{"formula": "hexagonal Zn2TeSe", "sg": "P-6m2", "case": "3 GPa", "xc": "CHGNet 0.3.0 (machine-learned potential)", "volume per atom [Å3/atom]": 26.0}
{"formula": "CeNiSi2", "sg": "Cmcm", "case": "-3% biaxial strain in the (001) plane", "xc": "MACE-MPA-0 (machine-learned potential)", "volume per atom [Å3/atom]": 16.5}
{"formula": "CdCN2", "sg": "R-3m", "experimental value": "volume 13.10 Å³/atom (diffraction)", "xc": "optB88-vdW", "volume per atom [Å3/atom]": 13.6}
{"formula": "pyrite-type copper diselenide", "experimental value": "CuSe2 (Pnnm): volume 19.43 Å³/atom (diffraction)", "xc": "PET-OMat-S (machine-learned potential)", "volume per atom [Å3/atom]": 19.4}